Simulation summary

Formula & Symmetry & Case & Functional & Remark & Result & observed \\
\hline
CoCu$_{3}$Al$_{6}$(11$\bar{2}$0) surface & P3m1, #156 & 6.1 Å film & DFT-HSE06 & - & density of states within about 0.2 eV of the Fermi level 0.305 states/eV per atom & - \\
InGa2P2Sb & Imm2 & - & DFT-r2SCAN & - & formation energy -0.31 eV per atom & - \\
PbSeO4 & P21/c & (001) surface, 7.0 Å film & DFT-PBEsol & - & calculated smallest direct gap 3.228 eV & bulk PbSeO4 (P21/c): band gap = 4.3 eV (powder, diffuse reflectance) \\
AlFe$_{26}$ & Fm$\bar{3}$m, #225 & - & DFT-PBEsol & doubtful & density of states within about 0.4 eV of the Fermi level 1.373 states/eV per atom; spin polarisation near the Fermi level 0.47 %; largest spin moment on one atom 1.308 μB & - \\
Sr$_{3}$Ca$_{4}$ & I4/mmm, #139 & - & DFT-r2SCAN & - & lattice constant a 4.658 Å; lattice constant c 31.38 Å & - \\
MoIr$_{8}$ & I4/mmm, #139 & - & DFT-PBEsol & - & bulk modulus 376 GPa & - \\
HfZr$_{3}$CN$_{3}$ & Pm$\bar{3}$m, #221 & V$_{N}^{0}$ center, 32-atom cell & optPBE-vdW & - & density of states within about 0.4 eV of the Fermi level 0.323 states/eV per atom & - \\
IrCu$_{3}$ & R$\bar{3}$m, #166 & - & vdW-DF3-opt2 & - & density of states within about 0.2 eV of the Fermi level 0.580 states/eV per atom & - \\